Relaxed structures from a DFT study of Mg on Si's site in SiC (F-43m)

They can include metastable forms and reference structures, such as a clean host or a free molecule. Learned potentials proposed many of the starting structures, and made any amorphous part.

A periodic cell (C36MgSi35, net moment 2 μB), relaxed in DD-RSH-CAM with forces of up to 0.10 eV/Å left:
72
Lattice="0 -4.3567 8.7134 8.7134 0 4.3567 -4.3567 8.7134 0" pbc="T T T"
C -1.09 3.273 1.086
C 1.244 1.242 1.227
Si 2.202 -0.018 2.207
Si -0.015 2.205 2.2
Si -2.182 4.356 2.183
Si 2.177 4.368 2.188
Si 0.007 6.536 2.188
C 1.085 -1.094 3.267
C -1.093 1.091 3.254
C 3.284 1.096 3.285
C 1.099 3.284 3.283
C -1.09 5.446 3.266
C 3.258 5.45 3.282
C 1.095 7.624 3.275
Si 0 0.011 4.34
Si 6.527 2.191 4.348
Si 4.371 -0.002 4.365
Mg 8.696 -0.004 4.369
Si 2.184 2.183 4.365
Si -0.002 4.359 4.356
Si 4.349 4.366 4.364
Si -2.178 6.538 4.354
Si 2.171 6.531 4.391
C 3.269 -1.089 5.444
C 1.091 1.09 5.439
C 5.454 1.088 5.447
C -1.079 3.253 5.422
C -3.27 5.448 5.438
C 1.069 5.425 5.449
C 3.268 3.27 5.453
C 5.44 5.443 5.457
C 3.181 7.516 5.554
Si -0.009 -2.151 6.506
Si 2.182 0.004 6.527
Si 6.53 -0.029 6.538
Si 0.003 2.175 6.53
Si 4.36 2.177 6.533
Si -2.153 4.371 6.495
Si 2.174 4.356 6.543
Si 0.003 6.536 6.532
Si 4.327 6.517 6.556
C -3.114 3.123 7.474
C 1.092 -1.084 7.614
C 5.418 -1.089 7.641
C -1.077 1.072 7.616
C 3.263 1.093 7.622
C 1.081 3.261 7.624
C 5.445 3.263 7.626
C -1.094 5.444 7.617
C 3.264 5.414 7.657
Si 6.527 -2.18 8.709
Si 2.206 -2.147 8.693
Si 0.009 -0.005 8.714
Si 4.348 0.001 8.709
Si -2.157 2.145 8.738
Si 2.173 2.178 8.714
Si 6.533 2.173 8.703
Si 4.353 4.342 8.725
Si -0.006 4.355 8.706
C 5.424 -3.267 9.789
C 3.276 -1.066 9.817
C 7.619 -1.062 9.77
C 1.087 1.089 9.805
C 5.446 1.081 9.79
C -1.087 3.264 9.803
C 3.261 3.258 9.812
Si 4.36 -2.172 10.894
Si 6.533 -0.002 10.885
Si 4.332 2.148 10.874
Si 2.168 4.365 10.886
C 7.53 -3.141 11.856
C 5.429 -1.067 11.982

A periodic cell (C36MgSi35, charge -2), relaxed in DD-RSH-CAM with forces of up to 0.10 eV/Å left:
72
Lattice="0 -4.3567 8.7134 8.7134 0 4.3567 -4.3567 8.7134 0" pbc="T T T"
Mg -0.001 0 -0.001
C -1.084 3.267 1.09
C 1.202 1.196 1.198
Si 2.185 0.025 2.18
Si 0.033 2.184 2.176
Si -2.176 4.357 2.172
Si 2.187 4.366 2.188
Si 0 6.542 2.179
C 1.094 -1.089 3.265
C -1.081 1.098 3.254
C 3.295 1.088 3.294
C 1.095 3.294 3.285
C -1.089 5.447 3.266
C 3.259 5.458 3.275
C 1.09 7.625 3.271
Si 0.002 0.01 4.336
Si 6.536 2.187 4.33
Si 4.375 0.004 4.368
Si -2.17 2.172 4.35
Si 2.187 2.186 4.355
Si 0.002 4.356 4.359
Si 4.348 4.378 4.358
Si -2.183 6.534 4.357
Si 2.173 6.537 4.389
C 3.27 -1.091 5.446
C 1.097 1.089 5.44
C -1.074 3.263 5.422
C -3.268 5.442 5.445
C 5.458 1.093 5.453
C 3.269 3.274 5.453
C 1.062 5.427 5.451
C 5.446 5.447 5.451
C 3.162 7.514 5.557
Si -0.026 -2.176 6.528
Si 2.178 -0.006 6.536
Si 6.54 -0.025 6.538
Si -0.003 2.172 6.529
Si 4.364 2.178 6.534
Si -2.182 4.326 6.531
Si 2.172 4.359 6.542
Si -0.006 6.528 6.543
Si 4.332 6.532 6.541
C -3.16 3.154 7.517
C 1.099 -1.1 7.621
C 5.421 -1.088 7.635
C -1.064 1.062 7.625
C 3.264 1.092 7.622
C 1.082 3.261 7.625
C 5.449 3.267 7.626
C -1.104 5.44 7.618
C 3.268 5.419 7.651
Si 2.184 -2.18 8.739
Si 6.526 -2.178 8.711
Si 0.012 -0.016 8.71
Si 4.358 0 8.713
Si -2.177 2.173 8.688
Si 2.179 2.18 8.72
Si 4.354 4.345 8.73
Si -0.021 4.356 8.705
C 5.415 -3.272 9.779
C 3.28 -1.06 9.804
C 7.629 -1.066 9.771
C 1.089 1.088 9.805
C 5.446 1.075 9.774
C -1.092 3.263 9.802
C 3.265 3.258 9.814
Si 4.356 -2.168 10.892
Si 6.536 0.003 10.882
Si 4.382 2.173 10.895
Si 2.172 4.383 10.891
C 7.513 -3.156 11.869
C 5.424 -1.058 11.985

A periodic cell (C36MgSi35, charge -1, net moment 1 μB), relaxed in DD-RSH-CAM:
72
Lattice="0 -4.3567 8.7134 8.7134 0 4.3567 -4.3567 8.7134 0" pbc="T T T"
C -1.096 3.272 1.084
C 1.247 1.244 1.243
Si 2.207 -0.028 2.203
Si -0.025 2.207 2.197
Si -2.187 4.362 2.174
Si 2.184 4.369 2.184
Si 0.007 6.534 2.181
C 1.088 -1.098 3.268
C -1.095 1.094 3.256
C 3.284 1.091 3.283
C 1.098 3.284 3.276
C -1.09 5.445 3.265
C 3.26 5.457 3.275
C 1.091 7.625 3.271
Si -0.002 0.009 4.338
Si 6.523 2.19 4.327
Si 4.373 -0.003 4.367
Si 2.183 2.182 4.358
Si -0.003 4.355 4.356
Si 4.345 4.374 4.356
Si -2.184 6.527 4.361
Si 2.176 6.538 4.387
C 3.267 -1.092 5.443
C 1.092 1.089 5.436
C 5.448 1.093 5.448
C -1.074 3.261 5.419
C 3.264 3.27 5.449
C -3.271 5.439 5.445
C 1.072 5.427 5.445
C 5.441 5.447 5.447
C 3.169 7.525 5.565
Si -0.028 -2.172 6.518
Si 2.179 0.001 6.528
Si 6.525 -0.026 6.539
Si -0.003 2.171 6.529
Si 4.359 2.179 6.533
Si -2.179 4.324 6.522
Si 2.173 4.354 6.542
Si -0.001 6.529 6.533
Si 4.328 6.522 6.544
C -3.152 3.164 7.528
C 1.095 -1.095 7.611
C 5.417 -1.09 7.635
C -1.065 1.057 7.622
C 3.262 1.092 7.621
C 1.081 3.26 7.625
C 5.444 3.266 7.624
C -1.096 5.435 7.61
C 3.265 5.416 7.65
Si 2.206 -2.158 8.684
Si 6.526 -2.179 8.709
Si 0.011 -0.013 8.708
Si 4.354 0.002 8.709
Si -2.173 2.162 8.687
Si 2.179 2.181 8.72
Si 6.532 2.174 8.711
Si 4.35 4.344 8.729
Si -0.013 4.354 8.706
C 5.419 -3.271 9.782
C 3.273 -1.07 9.808
C 7.625 -1.067 9.767
C 1.09 1.084 9.802
C 5.439 1.075 9.784
C -1.088 3.254 9.798
C 3.265 3.26 9.817
Si 4.359 -2.172 10.889
Si 6.533 -0.001 10.881
Si 4.38 2.176 10.897
Si 2.175 4.383 10.893
C 7.521 -3.144 11.878
C 5.418 -1.061 11.98
Mg 4.333 4.337 13.048

A periodic cell (C36MgSi35, charge +2), relaxed in DD-RSH-CAM with forces of up to 0.10 eV/Å left:
72
Lattice="0 -4.3567 8.7134 8.7134 0 4.3567 -4.3567 8.7134 0" pbc="T T T"
Mg -0.002 0.003 0.001
C -1.092 3.281 1.082
C 1.235 1.254 1.22
Si 2.194 -0.019 2.185
Si -0.012 2.21 2.19
Si -2.181 4.356 2.179
Si -0.001 6.528 2.175
C -1.092 1.097 3.249
C 1.087 -1.091 3.259
C 3.28 1.103 3.273
C 1.106 3.292 3.283
C -1.094 5.447 3.261
C 3.265 5.447 3.269
C 1.083 7.624 3.263
Si 0.003 0.006 4.338
Si -0.013 4.361 4.346
Si 2.147 6.506 4.337
Si 4.356 -0.011 4.355
Si 2.178 2.178 4.357
Si 6.513 2.207 4.362
Si 4.344 4.36 4.362
Si -2.177 6.534 4.351
C 3.266 -1.09 5.438
C 1.094 1.083 5.428
C 5.435 1.095 5.436
C -1.066 3.244 5.411
C 3.264 3.271 5.442
C -3.269 5.444 5.438
C 5.445 5.437 5.442
C 1.074 5.434 5.456
C 3.125 7.465 5.58
Si 0.012 -2.15 6.512
Si 2.184 0.003 6.522
Si 6.513 0.007 6.535
Si 0.01 2.165 6.52
Si 4.348 2.183 6.531
Si 2.171 4.343 6.53
Si -2.167 4.362 6.508
Si -0.011 6.53 6.519
Si 4.368 6.496 6.554
C -3.119 3.105 7.481
C 1.1 -1.081 7.614
C 5.413 -1.106 7.64
C -1.063 1.062 7.602
C 3.265 1.095 7.615
C 1.083 3.257 7.618
C 5.441 3.268 7.615
C -1.087 5.443 7.623
C 3.252 5.42 7.64
Si 2.205 -2.153 8.694
Si 6.533 -2.186 8.708
Si 0.016 -0.005 8.712
Si 4.348 0.011 8.695
Si -2.15 2.133 8.722
Si 2.175 2.174 8.706
Si 6.526 2.182 8.693
Si -0.001 4.339 8.701
Si 4.362 4.343 8.715
C 5.427 -3.261 9.787
C 3.292 -1.057 9.816
C 7.616 -1.067 9.767
C 1.09 1.09 9.799
C 5.459 1.093 9.788
C -1.088 3.261 9.794
C 3.263 3.266 9.797
Si 4.358 -2.178 10.889
Si 2.176 0.01 10.89
Si 6.536 0 10.883
Si 4.328 2.152 10.869
Si 2.166 4.341 10.878
C 7.491 -3.113 11.846
C 5.424 -1.059 11.965

A periodic cell (C36MgSi35, charge +1, net moment 3 μB), relaxed in DD-RSH-CAM:
72
Lattice="0 -4.3567 8.7134 8.7134 0 4.3567 -4.3567 8.7134 0" pbc="T T T"
Mg 0 0.002 0
C -1.09 3.27 1.091
C 1.232 1.227 1.228
Si 2.212 -0.014 2.208
Si -0.011 2.206 2.204
Si -2.178 4.356 2.187
Si 0.002 6.527 2.175
C 1.094 -1.089 3.271
C -1.093 1.099 3.264
C 3.29 1.093 3.288
C 1.102 3.285 3.283
C -1.088 5.447 3.267
C 3.26 5.446 3.268
C 1.086 7.621 3.265
Si 0.005 0.014 4.348
Si 2.15 6.509 4.342
Si 4.368 -0.002 4.368
Si -2.181 2.183 4.357
Si 2.186 2.183 4.361
Si 6.507 2.209 4.373
Si 0 4.36 4.351
Si 4.347 4.367 4.364
Si -2.169 6.537 4.358
C 3.272 -1.088 5.446
C 1.094 1.091 5.441
C -1.071 3.26 5.423
C 3.268 3.272 5.45
C -3.265 5.447 5.442
C 5.446 1.094 5.454
C 1.079 5.436 5.453
C 5.448 5.444 5.452
C 3.13 7.487 5.588
Si 4.357 -2.175 6.532
Si 0.014 -2.149 6.505
Si 2.184 0.006 6.529
Si 0.005 2.174 6.529
Si 4.353 2.187 6.541
Si -2.153 4.365 6.502
Si 2.179 4.355 6.539
Si 6.506 0.014 6.566
Si 4.374 6.507 6.569
C -3.129 3.127 7.486
C 1.099 -1.092 7.617
C 5.424 -1.095 7.64
C -1.069 1.068 7.618
C 3.265 1.092 7.622
C 1.086 3.265 7.619
C 5.445 3.268 7.628
C -1.091 5.445 7.615
C 3.262 5.428 7.647
Si 2.209 -2.155 8.697
Si 6.53 -2.177 8.714
Si 0.012 -0.012 8.714
Si 4.349 0.006 8.71
Si -2.149 2.145 8.728
Si 2.171 2.174 8.707
Si -0.009 4.349 8.7
Si 4.359 4.345 8.726
C 5.422 -3.265 9.783
C 3.283 -1.07 9.811
C 7.619 -1.068 9.78
C 1.089 1.084 9.801
C 5.451 1.081 9.792
C -1.088 3.262 9.802
C 3.26 3.258 9.804
Si 4.358 -2.175 10.894
Si 2.177 0.001 10.889
Si 6.535 0.002 10.892
Si 4.336 2.148 10.867
Si 2.147 4.342 10.863
C 7.484 -3.131 11.841
C 5.428 -1.068 11.979
